First-principles data

CaMgO$_{2}$ [P4/nmm] was studied in HSE06, where its mass density equals 3.154 g/cm^3, its average nearest-neighbour interatomic distance equals 2.032 Å, its a-axis lattice constant equals 3.739 Å, its c lattice constant equals 7.262 Å and its average distance from the Ca site to its 14 nearest neighbors equals 2.933 Å. Within HSE06, Mg3BN3 [P4/mmm] (+3% biaxial strain in the (001) plane, other dimensions held) is found to have a calculated band gap E$_{g}$ of 1.05 eV. Li$_{5}$AlO$_{4}$ [P2/m] was studied in HSE06, where its volume equals 7.7 Å³ per atom. As measured, Li5AlO4 (Pmmn) has a volume of 9.35 Å³/atom (diffraction). RbKBr2F2 [Cmcm] was studied in optB88-vdW, where its reciprocal of the direction-averaged inverse hole effective mass equals 1.877 m₀ and its mixing energy relative to KBrF and RbBrF in the I4/mmm structure equals 5.752 meV per atom. FrAuS [Cmcm] was studied in r2SCAN, where its total (electronic + ionic) dielectric constant equals 8.2. Within PET-OMAD-S (machine-learned potential), ordered In$_{2.5}$Ga$_{0.5}$S$_{4}$ [I$\bar{4}$] (-2% uniaxial strain parallel to [110]) (remark: doubtful: this method may have relaxed the cell to another structure than the given one) is found to have a lowest zone-centre optic mode frequency (negative when imaginary) of 30.05 1/cm. V$_{2}$Nb$_{4}$C$_{3}$ [P$\bar{3}$m1] was studied in PBEsol, where its volume equals 12.8 Å³ per atom. Within Stillinger-Weber (force field), Cd3Hg3Se2S4 [Cm] is found to have a G$_{Hill}$ of 29.28 GPa, an aggregate Young's modulus Y (VRH) of 75.74 GPa, a maximum zone-centre vibrational frequency of the computational cell of 354.3 1/cm, a Poisson's ratio (Voigt–Reuss–Hill average) of 0.293, an isotropic aggregate V$_{P}$ of 3.910 km/s and an isotropic aggregate V$_{S}$ of 2.115 km/s.